{"formula": "LaPtSn", "sg": "P-6m2", "xc": "HSEsol", "theoretical electronic band gap [eV]": 0.00}
{"formula": "triclinic MgGaAlSeS2Te", "sg": "No. 1", "case": "+1.6% biaxial strain in the (001) plane", "xc": "HSE06", "theoretical electronic band gap [eV]": 2.94}
{"formula": "hexagonal AgRhO2", "sg": "No. 194", "case": "on the lattice of AuRhO2", "expt.": "AgRhO2 (R-3m): optical gap 1.7 eV (the onset of absorption, at an unstated temperature, by diffuse reflectance, on a powder in KBr)", "xc": "HSE06", "theoretical electronic band gap [eV]": 2.24}
{"formula": "cubic SrMg3O4", "sg": "No. 221", "xc": "HSE06", "theoretical electronic band gap [eV]": 3.78}
{"formula": "rhombohedral In2B3P4As", "sg": "No. 160", "xc": "r2SCAN", "theoretical electronic band gap [eV]": 0.00}
{"formula": "monoclinic PdGeS4", "sg": "No. 10", "xc": "HSE06", "theoretical electronic band gap [eV]": 1.01}
{"formula": "CsScCdF6", "sg": "P312", "xc": "evGW0@r2SCAN", "theoretical electronic band gap [eV]": 9.47}
{"formula": "B8 beryllium telluride", "expt.": "BeTe (zincblende, F-43m): band gap 2.7 eV", "xc": "rSCAN", "theoretical electronic band gap [eV]": 0.00}
{"formula": "hexagonal Ru5Pt", "sg": "No. 187", "xc": "HISS+SOC", "theoretical electronic band gap [eV]": 0.00}
{"formula": "orthorhombic Ba2SrO3", "sg": "No. 71", "case": "-1.5% uniaxial strain along [010]", "xc": "HSE06", "theoretical electronic band gap [eV]": 3.40}
{"formula": "BaLa2ZnO5", "sg": "I4/mcm", "expt.": "optical gap 4.7 eV (roughly, from a Tauc plot for an indirect gap, at an unstated temperature, by diffuse reflectance, on a powder)", "xc": "HSEsol", "theoretical electronic band gap [eV]": 4.58}
{"formula": "rhombohedral In2GeS", "sg": "No. 166", "xc": "HSE03", "theoretical electronic band gap [eV]": 0.00}
{"formula": "monoclinic Ba2CaSnSe4", "sg": "No. 10", "xc": "HSE06", "theoretical electronic band gap [eV]": 2.22}
{"formula": "trigonal KLuSe2", "sg": "No. 164", "case": "-2% biaxial strain in the (10-10) plane", "xc": "PBEsol", "theoretical electronic band gap [eV]": 1.71}
{"formula": "Nb2MnRu", "sg": "Fm-3m", "xc": "rMS-RPBEl", "theoretical electronic band gap [eV]": 0.00}
{"formula": "Sc2RuPt", "sg": "P4/mmm", "case": "+3% biaxial strain in the (100) plane, other dimensions held", "xc": "SOGGA", "theoretical electronic band gap [eV]": 0.00}
{"formula": "hexagonal Ca2NI", "sg": "No. 194", "case": "at 0.5 GPa", "xc": "HSE06", "theoretical electronic band gap [eV]": 3.43}
{"formula": "orthorhombic Sc3InN4", "sg": "No. 65", "xc": "HSE06", "theoretical electronic band gap [eV]": 1.87}
{"formula": "trigonal In3BN2P2", "sg": "No. 156", "xc": "TM", "theoretical electronic band gap [eV]": 0.00}
{"formula": "BaTa2As2O11", "sg": "R-3m", "xc": "HSE06", "theoretical electronic band gap [eV]": 4.44}
{"formula": "monoclinic Cd3SbBr2Cl", "sg": "No. 6", "xc": "evGW@r2SCAN", "theoretical electronic band gap [eV]": 1.62}
{"formula": "SrCuAlSi2", "sg": "I-4m2", "xc": "PBEsol", "theoretical electronic band gap [eV]": 0.00}
{"formula": "Ba2AlNbO6", "sg": "Fm-3m", "xc": "HSE06", "theoretical electronic band gap [eV]": 4.46}
{"formula": "monoclinic Sr2ZrTiO6", "sg": "No. 12", "case": "-0.8% biaxial strain in the (001) plane", "xc": "HSE06", "theoretical electronic band gap [eV]": 4.19}